[PET-OMAD-S (machine-learned potential)] trigonal InScN2 [#164] (remark: without LO-TO splitting): top zone-centre optical mode = 630 cm⁻¹
[PBEsol] monoclinic Sn4S5Se3 [#8], -2.4% biaxial strain in the (001) plane, other dimensions held: calculated Eg^dir = 0.327 eV [lab value: unstrained SnS1.25Se0.75 (alloy, P-3m1): optical gap 1.71 eV (300 K, piezoreflectance)]